orthorhombic Mg3BeSeTe3 (Pmm2, No. 25) by DFT-PBEsol => volume per atom 28.5 Å³/atom
rhombohedral Ti2PtAl3 (R-3m, No. 166) by SevenNet-0 (machine-learned potential) => volume per atom 15.8 Å³/atom
cubic IrRuCuAl (F-43m, No. 216) by DFT (r2SCAN) => volume per atom 13.1 Å³/atom
triclinic HgGaAlS3Se (P1, No. 1) by DFT (LDA) => volume per atom 22.2 Å³/atom
CaNi2Ga (P63/mmc) by PET-OMat-S (machine-learned potential) => volume per atom 17.9 Å³/atom
trigonal GeSi3 (P3m1, No. 156), -1.2% biaxial strain in the (0001) plane by DFT (r2SCAN) => volume per atom 20.3 Å³/atom
tetragonal MgAu2SnTe4 (I-4, No. 82) by DFT (LDA) => volume per atom 32.2 Å³/atom
δ-AuSn (P6_3/mmc, No. 194) by OFR2 => volume per atom 22.5 Å³/atom [experiment: volume = 22.35 Å³/atom (diffraction)]
Ag2TiSe3 (Imm2) by MACE-MPA-0 (machine-learned potential) => volume per atom 27.3 Å³/atom
monoclinic Pt2AgAu (P2/m, No. 10), +2% biaxial strain in the (001) plane by r2SCAN+SOC => volume per atom 16.4 Å³/atom
tetragonal Nb5Mo3 (P4/mmm, No. 123) by hybrid DFT (HSE06) => volume per atom 16.8 Å³/atom
Mo4InC2As (P-6m2) by r2SCAN-L => volume per atom 14.3 Å³/atom
Ni5InP (P4/mmm) by r2SCAN+rVV10 => volume per atom 12.0 Å³/atom
A15 V3Ga, -3% biaxial strain in the (001) plane by DFT (r2SCAN) => volume per atom 13.1 Å³/atom
tetragonal In2Al3P5 (I-4m2, No. 119) by DFT (LDA) => volume per atom 21.9 Å³/atom
tetragonal CaSc2Se4 (I422, No. 97) by DFT-PBEsol => volume per atom 26.0 Å³/atom
H3F2 (P1), at 6 GPa by rVV10 => volume per atom 7.4 Å³/atom
monoclinic GdLaON (P2/m, No. 10) by DFT (r2SCAN) => volume per atom 16.3 Å³/atom
SrIn2O4 (Pnma), -3% biaxial strain in the (010) plane by PET-MAD-S 1.6+D3(BJ) (machine-learned potential) => volume per atom 12.6 Å³/atom [experiment: unstrained SrIn2O4 (Pnma): volume = 13.10 Å³/atom (diffraction)]
cubic PdNiSb (F-43m, No. 216) by MACE-MPA-0 (machine-learned potential) => volume per atom 17.7 Å³/atom
monoclinic BiTeBr (P2_1/m, No. 11) by vdW-DF3-opt2 => volume per atom 35.6 Å³/atom
rhombohedral HfNb2MoO6 (R3, No. 146) by DFT (r2SCAN) => volume per atom 11.9 Å³/atom
monoclinic Ga3AlPN3 (Pm, No. 6), -1.6% uniaxial strain along [100] by SevenNet-0 (machine-learned potential) => volume per atom 13.4 Å³/atom
trigonal RbSnAs (P3m1, No. 156) by DFT (r2SCAN) => volume per atom 33.9 Å³/atom
Cs2Rb2AuI2Cl (P2/m) by SevenNet-l3i5+D3(BJ) (machine-learned potential) => volume per atom 46.8 Å³/atom
ScNaSSe (R3m) by DFT-PBEsol => volume per atom 23.4 Å³/atom
orthorhombic AlNbO4 (Cmmm, No. 65) by SevenNet-l3i5+D3(BJ) (machine-learned potential) => volume per atom 10.5 Å³/atom
orthorhombic Sc2InN3 (Cmcm, No. 63) by PET-OMat-S (machine-learned potential) => volume per atom 12.0 Å³/atom
NiZnSn2O6 (R3) by hybrid DFT (HSE06) => volume per atom 11.3 Å³/atom
tetragonal SiO2 (I-42d, No. 122) by BKS (force field) (remark: doubtful) => volume per atom 16.9 Å³/atom [experiment: SiO2 (P3221): volume = 12.54 Å³/atom (diffraction)]
rhombohedral LuCuO2 (R-3m, No. 166), +1% biaxial strain in the (10-10) plane by r2SCAN+D3(BJ)-ATM => volume per atom 14.5 Å³/atom
hexagonal RbScO2 (P6_3/mmc, No. 194), at 3 GPa by hybrid DFT (HSE06) => volume per atom 14.2 Å³/atom [experiment: RbScO2 (P63/mmc) at ambient pressure: volume = 14.63 Å³/atom (diffraction)]